Benchmark for double perovskite La2ZnTiO6

### Volume
| source | value | notes |
|---|---|---|
| PBEsol | 12.17 Å³/atom | calculated |
| MACE-MPA-0 (machine-learned potential) | 12.7 Å³/atom | calculated |
| r2SCAN+rVV10 | 12.24 Å³/atom | calculated |
| HSEsol | 12 Å³/atom | calculated |
| r2SCAN | 12.36 Å³/atom | calculated |
| PBE | 12.68 Å³/atom | calculated |
| HSE06 | 12.33 Å³/atom | calculated |
| r2SCANh | 12.29 Å³/atom | calculated |
| lab | 12.33 Å³/atom | diffraction |

### Static dielectric constant
| source | value | notes |
|---|---|---|
| r2SCAN | 38.7 | calculated |
| HSE06 | 37.3 | calculated |
| lab | 34 | polycrystal, 96% dense, microwave resonance at 4.25 GHz |
| lab | 28.3 | ceramic, microwave, sol-gel |
| lab | 30 | ceramic, microwave frequency, sol-gel powder |
| lab | 33.97 | polycrystal, microwave parallel-plate resonator |

### Band gap
| source | value | notes |
|---|---|---|
| r2SCAN+rVV10 | 3.34 eV | calculated |
| PBEsol+U | 3.38 eV | calculated |
| HSE06 | 4.69 eV | calculated |
| r2SCANh | 4.34 eV | calculated |
| BEEF-vdW | 3.01 eV | calculated |
| GW (G0W0@r2SCAN) | 5.00 eV | calculated |
| HSE12s | 5.13 eV | calculated |
| PBE0 | 5.44 eV | calculated |
| r2SCAN | 3.36 eV | calculated |
| HSEsol | 4.71 eV | calculated |
| PBEsol | 2.94 eV | calculated |
| PBE | 2.97 eV | calculated |
| lab | 3.9 eV | powder, diffuse reflectance |